Computed values

crystal  space group  system  theory  remark  result  measured
cubic perovskite AgNiF3  Pm-3m  -  r2SCAN+U  -  net spin moment 0.00 μB per atom  -
PtTiSi  Pnma, no. 62  no spin  r2SCAN  -  formation energy per atom -1.07 eV per atom  -
trigonal rubidium hexafluorogermanate  -  -  r2SCAN  -  average volume per atom 15.6 A^3/atom  volume 15.61 Å³/atom (diffraction)
AgNa2I4  Cm, no. 8  -  r2SCAN  -  average volume per atom 36.5 A^3/atom  -
NdLiS2  R-3m, no. 166  -  r2SCAN  -  formation energy per atom -2.05 eV per atom  -
Al2KS2I3  P-1, no. 2  no spin  PBE  -  theoretical density 2.41 g/cm^3; cohesive energy (E_coh) 3.27 eV per atom  -
antimony phosphate  P21/m, no. 11  -  r2SCAN  -  formation energy per atom -2.02 eV per atom  -
beta-lead dioxide  -  -  HSE06  -  net spin moment 0.00 μB per atom  -
Fe2PrLaO6  Pmc21, no. 26  -  r2SCAN+U  -  formation energy per atom -2.81 eV per atom  -
Re5V3B4  Pm, no. 6  -  r2SCAN  -  theoretical density 14.10 g/cm^3; formation energy ΔE_cp relative to the most competing phases 29 meV atom⁻¹; cohesive energy (E_coh) 6.88 eV per atom; D(E_F) 0.52 per eV per atom  -
C15 LaRh2  Fd-3m  -  r2SCAN  -  net spin moment 0.00 μB per atom  -
Cr2PdTe4  Fd-3m, no. 227  -  r2SCAN  -  average volume per atom 25.7 A^3/atom  -
ordered GeTe0.5Se0.5  Pmc21, no. 26  start: r²SCAN  G0W0@r2SCAN  -  min. E_g^dir (G0W0, r2SCAN start) 1.36 eV; difference between the direct and fundamental band gaps (G0W0 from r2SCAN) 0.10 eV  -
perovskite OsNaO3  -  -  r2SCAN  -  magnetization μ_0M (r2SCAN) 0.00 T  -
InPt2Hf2  P42/mnm, no. 136  -  r2SCAN  -  net spin moment 0.00 μB per atom  -
Mn3NaSbO6  C2, no. 5  -  r2SCAN+U  the magnetic order is undecided  net spin moment 0.45 μB per atom  -
CsPtSn  P-43m  -  r2SCAN  -  average volume per atom 39.4 A^3/atom  -
Pb7Th3Si6O25  P3  -  DD-r2SCANH with spin-orbit coupling  -  computed band gap E_g 4.70 eV  -
Ir4Ni  I4/m, no. 87  -  r2SCAN  -  formation energy per atom 0.01 eV per atom  -
Cs2CeCuF6  Fm-3m  -  r2SCAN+U  the magnetic order is undecided  largest atom-resolved magnetic moment 0.94 μ_B; magnetisation μ_0M 0.06 T; E(lowest non-FM order) − E(FM) 0.0 meV per magnetic atom  -
Ba3CrO5  I4/mcm  -  r2SCAN  -  net spin moment 0.00 μB per atom  -
Ni2Al2Si  P-3m1  -  PBE  -  theoretical density 4.98 g/cm^3; formation energy ΔE_cp relative to the most competing phases -20 meV atom⁻¹; cohesive energy (E_coh) 4.75 eV per atom; D(E_F) 0.26 per eV per atom  -
SrTh2O6  P63/mmc, no. 194  -  r2SCAN  -  optical dielectric constant calculated with r2SCAN 4.04  -
TlCrCl3  C2/c  -  r2SCAN+U  -  average volume per atom 26.3 A^3/atom  -
V2Ta4N3  C2/m, no. 12  -  PBEsol  -  computed band gap E_g 0.00 eV  -
Cu3Li3O4  Cmmm, no. 65  -  r2SCAN  -  formation energy per atom -1.25 eV per atom  -
TiPtAl  P63/mmc  no spin  r2SCAN  -  modulus of rigidity 53 GPa; Young's modulus E 145 GPa  -
Heusler Pd2MnGe  Fm-3m  -  PBE  -  net spin moment 1.04 μB per atom  saturation moment per atom 0.8 μB (L2_1, additional phase present)
AgBaAs  P63/mmc, no. 194  -  DD-RSH-CAM with spin-orbit coupling  -  computed minimum direct energy gap less the fundamental gap with the dielectric-dependent range-separated hybrid DD-RSH-CAM 0.02 eV  -
PtGd2Sb2  P63mc, no. 186  -  r2SCAN  -  net spin moment 0.00 μB per atom  -
BiIr2SbS2  P21  -  r2SCAN+rVV10  -  formation energy per atom -0.47 eV per atom  -
Mn2LiAsO6  R3, no. 146  -  r2SCAN+U  -  theoretical density 5.08 g/cm^3; formation energy ΔE_cp relative to the most competing phases 156 meV atom⁻¹  -